crystal  space group  case  functional  remark  result  experiment
CdSiP2  I-42d  -  GLLB-SC  -  calculated band gap 2.37 eV  band gap = 2.3 eV (chalcopyrite)
hexagonal-diamond Ge  P63/mmc  +1.5% biaxial strain in the (11-20) plane  MS-PBEl  -  volume 23.8 Å³ per atom  unstrained Ge (Fd-3m): volume = 22.64 Å³/atom (298 K, diffraction)
monoclinic NiPd4Se  C2/m  on the lattice of Pd4PtSe  r2SCAN  -  density of states within about 0.2 eV of the Fermi level 0.936 states/eV per atom  -
Ba2Zr2N5  P4/mmm  -  PBEsol  -  elastic constant C33 140.1 GPa; elastic constant C44 53.02 GPa; Poisson's ratio (Hill average) 0.343; longitudinal speed of sound in a polycrystal 5.350 km/s; transverse speed of sound in a polycrystal 2.619 km/s; elastic Debye temperature 339.5 K  -
tetragonal Fe4CoAl5  P4/mmm  -  PBEsol+SOC  -  calculated band gap 0.00 eV  -
tetragonal SrCoS2  P4/nmm  -  PBEsol  -  density of states within about 0.2 eV of the Fermi level 0.626 states/eV per atom  -
monoclinic La4GeAsSe2  P2/m  -  SevenNet-0 (machine-learned potential)  -  volume 29.6 Å³ per atom  -
tetragonal Sr2Au10AlGa  P-4m2  -3% uniaxial strain along [001]  PBEsol  -  calculated band gap 0.00 eV  -
monoclinic Rb2AuCuSe2  C2/m  -  r2SCAN  -  elastic Debye temperature 127.4 K  -
tetragonal potassium hexabromostannate(IV) (K2SnBr6)  I4/m  on the lattice of K2GeBr6  LAK  -  calculated band gap 2.23 eV  -
tetragonal BaSrIn2Al2Te8  P422  -  r2SCAN  -  lattice constant a 8.570 Å; lattice constant c 7.053 Å; density 4.902 g/cm³; mean distance to the nearest neighbour 2.806 Å  -
cubic BaSrAgSb  F-43m  -  LDA  doubtful: the gap is so narrow that the bands may be inverted  mean electron effective mass 0.13 electron masses  -
tetragonal MgAg2SiTe4  I-42m  -1.5% uniaxial strain along [110], other dimensions held  PBEsol  -  mean electron effective mass 0.10 electron masses  -
LaIrSbO6  P312  -  LDA  doubtful: it includes the strain energy of another functional's geometry  formation energy -2.11 eV per atom  -
monoclinic Ag2ZnIn2S5  Cm  -  r2SCAN  -  hole mass (harmonic mean over directions) 0.766 m_e  -
cubic CrIr2Sn  Fm-3m  -  r2SCAN  -  net magnetic moment 1.01 μB per atom  -